First-principles data

With r2SCAN+U, we obtain for Lu2CoMnO6 (P21/c) a maximum local magnetic moment of 2.72 μ_B, a magnetization of 0.66 T and an energetic preference for ferromagnetism over the lowest-lying alternative ordering of 6 meV per magnetic atom. In experiments on it, the saturation moment per atom is 0.6 μB (monoclinic double perovskite, ceramic, in a saturating field, 0.5 K, pulsed-field extraction magnetometry).
With DD-r2SCANH with spin-orbit coupling, we obtain for CaSiTeO₆ (P312, no. 149) an Eg^dir − Eg (DD-r2SCANH) of 0.24 eV.
Calculations on MgZr₅Sb₂ (P4̄m2, no. 115) with r2SCAN+rVV10 yield a crystallographic density Dx of 6.88 g cm⁻³, an energy relative to competing phases of 145 meV per atom, a cohesive energy Ec of 5.10 eV/atom and an electronic density of states at the Fermi level N(EF) of 0.71 per eV per atom.
Calculations on nickel sesquioxide (Fddd, no. 70) (double counting: following, bands: r2scan, kelvin: 600, wavelength: 633) with r2SCAN+DMFT at 600 K with no U on the anions, paramagnetic, at long wavelengths yield a long-wavelength refractive index from DMFT of 4.31.